{"formula": "bismuth indate (BiInO3)", "sg": "R3c", "xc": "r2SCAN+rVV10", "bulk modulus [GPa]": 102}
{"formula": "Lu2RhIr", "sg": "Fm-3m", "xc": "LDA", "bulk modulus [GPa]": 164}
{"formula": "B3 beryllium selenide", "xc": "r²SCAN", "bulk modulus [GPa]": 80, "observed": "bulk modulus = 92 GPa (zincblende)"}
{"formula": "Ba2PdO3", "sg": "Immm", "xc": "r2SCAN+rVV10", "bulk modulus [GPa]": 101}
{"formula": "Mg3HgS8", "sg": "R-3", "xc": "r2SCAN+rVV10", "bulk modulus [GPa]": 68}
{"formula": "ThBeAs2", "sg": "P2_1/c", "xc": "r²SCAN", "bulk modulus [GPa]": 69}
{"formula": "α-tin(II) oxide", "xc": "PBEsol", "bulk modulus [GPa]": 41, "observed": "bulk modulus = 35 GPa (powder, energy-dispersive X-ray diffraction under pressure)"}
{"formula": "PrOs2", "sg": "P63/mmc", "xc": "r²SCAN", "bulk modulus [GPa]": 193}